Calculated properties

compound, symmetry, system, experiment, theory, volume [Å3/atom]
fluorite-type CoSi2, Fm-3m, -3% uniaxial strain along [110], unstrained CoSi2 (Fm-3m): volume = 12.87 Å³/atom (diffraction), DFT (LDA), 12.1
NbP, I41md, +1% biaxial strain parallel to (001), -, MACE-MPA-0 (machine-learned potential), 15.7
ordered InSe0.75S0.25, P3m1, -, -, DFT (LDA), 27.6
NiSi2, Fm-3m, -, volume = 13.17 Å³/atom (diffraction), PET-MAD-S 1.6 (machine-learned potential), 12.9
Nb2TaP3, Cm, -, -, MACE-MPA-0+D3(BJ) (machine-learned potential), 15.1
ordered GaTe0.25Se0.75, P3m1, -0.5% biaxial strain parallel to (0001), -, PBE+D3(BJ), 25.7
alpha-Cs3Sb2Cl9, P321, pressure: 4 GPa, Cs3Sb2Cl9 (P321) at ambient pressure: volume = 33.68 Å³/atom (diffraction), SevenNet-0 (machine-learned potential), 28.7
ordered ZnS0.5Se0.5, P3m1, -, -, DFT-PBEsol, 20.8